Computed values

crystal; space group; system; theory; result; lab value
cesium hydride (CsH); Pm-3m, #221; +3% equibiaxial strain in (111); DFT-PBEsol; atomic volume 27.0 Å³ per atom; unstrained CsH (Fm-3m): volume 32.40 Å³/atom (diffraction)
Y4IrS3; Cmmm, #65; -; DFT-PBEsol; electronic DOS in a window of about ±0.2 eV centered on the Fermi energy 0.595 states/eV per atom; -
PtPdAuGa; P4mm; -; optB86b-vdW; atomic volume 15.4 Å³ per atom; -
Ce4Pt3AuIn2; Amm2, #38; -; DFT-PBEsol; lowest q = 0 optical phonon frequency ν_opt (minus sign if imaginary) 53.64 cm^-1; -
C3BrN; P21/m; at 4 GPa; HSE06+D3; average electron effective mass 0.77 m0; -
SrAlO3; Pm-3m, #221; keeping the SrFeO3 lattice; DFT-r2SCAN; electronic DOS in a window of about ±0.2 eV centered on the Fermi energy 0.753 states/eV per atom; -
RuNi12Ga3; P4/mmm, #123; -; DFT-r2SCAN; "length of lattice vector a 3.560 Å; lattice parameter c 14.12 Å; calculated density 9.415 g/cc; ⟨d_NN⟩ 2.494 Å"; -
TiSn2S5Se; Cm, #8; -; HSE06+D3; average electron effective mass 0.98 m0; -